Computed values

r²SCAN predicts that LaScPd$_{2}$InGa [#10] has a cell volume per atom of 21.3 Å³ per atom. HISS predicts that ordered LaCd$_{3}$Si$_{0.5}$Ge$_{0.5}$ [#38] has a cell volume per atom of 23.6 Å³ per atom. HSE06 gives SrSnO3 [Imma] a calculated band gap of 3.49 eV. As measured, SrSnO3 (Pnma) has a band gap of 4.1 eV. r²SCAN gives HfWO5 [Pm] (+2% biaxial strain in the (001) plane) a lattice parameter along the a axis of 6.533 angstrom, a unit cell dimension b of 3.851 angstrom, a c lattice constant of 7.336 angstrom, a crystallographic density D$_{x}$ of 7.963 g cm⁻³, a ⟨d$_{NN}$⟩ of 1.903 angstrom and a distance from hafnium to the closest atom in its first coordination shell of 1.960 angstrom. r²SCAN predicts that SrMg$_{2}$Hg$_{6}$ [#71] has a ΔH$_{f}$ of -0.27 eV atom⁻¹. PBEsol+SOC gives manganese aluminum [#123] (uniaxial strain ∥ [110]: -1.5%) a D(E) averaged from about 0.2 eV below to about 0.2 eV above E$_{F}$ of 0.538 states/eV per atom, a maximum local spin moment of 2.257 Bohr magnetons and a largest single-atom μ$_{orb}$ (magnitude) of 0.028 Bohr magnetons. In experiments on unstrained MnAl (τ, P4/mmm), the ordered moment is 1.94 μB (for Mn). PBEsol predicts that Ta$_{2}$NiAs [#11] has a ΔH$_{f}$ of -0.45 eV atom⁻¹. r²SCAN gives MgZnTiO$_{4}$ [#8] a ΔH$_{f}$ of -2.71 eV atom⁻¹. PET-MAD-S 1.6 (machine-learned potential) predicts that In$_{2}$Al$_{5}$Sb$_{6}$As [#160] (biaxially strained by -1.5% in the (0001) plane) has an E(ε) − E(0) of 4.268 meV/atom and a direction-averaged in-plane stress σ$_{ip}$ (positive for tension) of -1.575 GPa. rev-vdW-DF2 predicts that HgSnSeTe [#186] has a cell volume per atom of 33.7 Å³ per atom. MACE-MPA-0 (machine-learned potential) gives Ba2YTaO6 [P4/mmm] an arithmetic mean of the Voigt and Reuss shear moduli of 70.15 GPa, a polycrystalline Young's modulus (Hill) of 177.6 GPa, a single-crystal elastic constant C11 of 253.2 GPa, a single-crystal elastic constant C12 of 75.98 GPa, a single-crystal elastic constant C13 of 62.56 GPa and a single-crystal elastic constant C33 of 232.6 GPa. r²SCAN gives LiLa2AuO2Te2 [P-4m2] a direction-averaged hole mass m$_{h}$ (harmonic mean) of 0.432 m₀.